Computed values

Crystal & Space group & Method & Remark & Volume [Å³ per atom] & experiment \\
\hline
TiIrO4 & Cmmm & DFT (PBEsol) & - & 10.5 & - \\
hieratite (K2SiF6) & - & DFT (PBEsol) & - & 14.6 & volume 14.47 Å³/atom (diffraction) \\
Zn3SSeTe & P3m1, No. 156 & MACE-MPA-0 (machine-learned potential) & - & 24.5 & - \\
TiCu & P-6m2, No. 187 & MACE-MPA-0 (machine-learned potential) & - & 14.5 & TiCu (P4/mmm): volume 14.08 Å³/atom (diffraction) \\
orthorhombic CsPbBr3 & - & PET-OMAD-S (machine-learned potential) & - & 36.6 & volume 39.83 Å³/atom (diffraction) \\
Mn2Fe3 & C2/m, No. 12 & MEAM (force field) & - & 12.0 & - \\
ordered Ta0.5Nb0.5C & R-3m, No. 166 & PET-MAD-S 1.6 (machine-learned potential) & - & 11.2 & - \\
WSeS & P-3m1, No. 164 & PET-OMat-S+D3(BJ) (machine-learned potential) & - & 18.8 & - \\
SnAl2O4 & Ama2, No. 40 & SevenNet-0+D3(BJ) (machine-learned potential) & - & 14.1 & - \\
ordered Ba0.5Sr0.5TiO3 & Cm, No. 8 & PBEsol+U & doubtful & 12.4 & - \\
Cs2SnPbI6 & P4/m, No. 83 & PET-MAD-S 1.6 (machine-learned potential) & - & 48.4 & - \\
ordered In0.5Al0.5P0.25As0.75 & Pmm2, No. 25 & PET-OMat-S (machine-learned potential) & - & 25.6 & - \\